{"compound": "ScPb₂BiO₆", "space_group": "P4/mmm", "method": "DFT-PBEsol", "mass density [g cm⁻³]": 9.007, "mean nearest-neighbor separation [Å]": 2.192, "a-axis length [Å]": 4.139, "unit cell dimension c [Å]": 8.224, "average of the 6 shortest interatomic distances from the Bi site [Å]": 2.062}
{"compound": "LaGaO3", "space_group": "Pm-3m", "observed": "LaGaO3 (orthorhombic perovskite, Pnma): band gap 4.4 eV", "method": "RPBE+D3", "calculated bandgap energy [eV]": 3.4}
{"compound": "Ga₃PAs₂", "space_group": "Cm", "method": "DFT-PBE", "calculated min. direct gap [eV]": 0.567}
{"compound": "WO₂ (tungsten dioxide)", "system": "two-dimensional structure", "method": "DFT (LDA)", "directionally averaged hole effective mass (harmonic mean) [m0]": 0.753, "mean in-plane stiffness (2D Young's modulus) [N/m]": 250.0}
{"compound": "V₄CN₃", "space_group": "Pm3̄m", "method": "DFT-PBEsol", "mean density of states in a window of roughly ±0.2 eV centred on EF [states/eV per atom]": 0.718}
{"compound": "CrMoO₆", "space_group": "Imma", "system": "under an applied pressure of 4.5 GPa", "method": "rev-vdW-DF2", "remark": "doubtful: the cell isn't fully relaxed", "calculated bandgap energy [eV]": 0.0}
{"compound": "Au₅Ag₆Al₃", "space_group": "P3m1", "method": "DFT-PBEsol", "V/N [A^3/atom]": 17}
{"compound": "PtPdSi2", "space_group": "Pmc21", "system": "+1% uniaxial strain along [001]", "method": "DFT-r2SCAN", "mean density of states in a window of roughly ±0.2 eV centred on EF [states/eV per atom]": 0.233, "energy difference ΔE with respect to the unstrained lattice [meV/atom]": 1.048, "σ_uniaxial (tensile > 0) [GPa]": 2.071}
{"compound": "Hf₂W", "space_group": "Cmmm", "method": "DFT (LDA)", "E_f [eV atom⁻¹]": 0.1}
{"compound": "Cd₂ZnO₃", "space_group": "Immm", "method": "DFT-PBEsol", "remark": "doubtful", "mean density of states in a window of roughly ±0.2 eV centred on EF [states/eV per atom]": 0.030}
{"compound": "W₂Mo₂SSe₇", "space_group": "Pm", "method": "r²SCAN+rVV10", "directionally averaged hole effective mass (harmonic mean) [m0]": 0.861}
{"compound": "rock-salt lanthanum antimonide", "space_group": "Fm3̄m", "method": "DFT-r2SCAN", "remark": "without LO-TO splitting", "highest phonon wavenumber at q = 0 (without LO–TO splitting) [1/cm]": 117}
{"compound": "bcc Fe", "space_group": "Im-3m", "system": "+2.4% uniaxial strain along [001]", "observed": "unstrained Fe (Im-3m): volume 11.70 Å³/atom (8 K, diffraction)", "method": "PET-OMat-S (machine-learned potential)", "V/N [A^3/atom]": 11}
{"compound": "GeSiO₄", "space_group": "P2₁", "system": "shear strain of +1.5% between the [001] and [010] directions", "method": "DFT-PBEsol", "remark": "doubtful", "directionally averaged hole effective mass (harmonic mean) [m0]": 2.720}
{"compound": "RbC₈ (rubidium graphite)", "space_group": "P6/mmm", "system": "+1% biaxial strain parallel to (0001)", "method": "PBE+D3", "mean density of states in a window of roughly ±0.2 eV centred on EF [states/eV per atom]": 0.241, "average in-plane stress (tensile positive) [GPa]": 6.071}
{"compound": "VSeTe", "space_group": "P6̄m2", "system": "P6̄m2-type order, 5% pairs of dissimilar atoms", "method": "DFT (LDA)", "V/N [A^3/atom]": 22}
{"compound": "Rb₂CdSnBr₆", "space_group": "P4/mmm", "method": "DFT-PBE", "mass density [g cm⁻³]": 3.888, "mean nearest-neighbor separation [Å]": 3.030, "a-axis length [Å]": 5.757, "unit cell dimension c [Å]": 11.36, "average of the 6 shortest interatomic distances from the Cd site [Å]": 2.824}
{"compound": "Ge₃Si₅", "space_group": "P3m1", "method": "Tersoff (force field)", "V/N [A^3/atom]": 21}
{"compound": "CoNi₂Cu₂", "space_group": "R3m", "system": "-1.5% biaxial strain parallel to (0001)", "method": "DFT-r2SCAN", "mean density of states in a window of roughly ±0.2 eV centred on EF [states/eV per atom]": 0.776, "degree of spin polarisation around EF [%]": -59.17, "maximum local spin moment [μB]": 1.895}
{"compound": "HfZrTi2O8", "space_group": "P2", "system": "+1% uniaxial strain along [010]", "method": "DFT-PBEsol", "calculated bandgap energy [eV]": 3.1}
{"compound": "HfZrS₄", "system": "two-dimensional structure", "method": "HSE06@PBE", "ionization potential (IP) [eV]": 6.9}
{"compound": "Li₂MgTl", "space_group": "Fm3̄m", "method": "DFT-PBE", "minimum optical phonon frequency ω_min at the Γ point (imaginary modes negative) [1/cm]": 126.8}
{"compound": "pyrochlore lanthanum hafnium oxide", "method": "DFT-r2SCAN", "V/N [A^3/atom]": 14}
{"compound": "PbZnS₂", "space_group": "P3m1", "system": "in the HgZnS₂ lattice", "method": "DFT-PBE", "minimum optical phonon frequency ω_min at the Γ point (imaginary modes negative) [1/cm]": -25.86}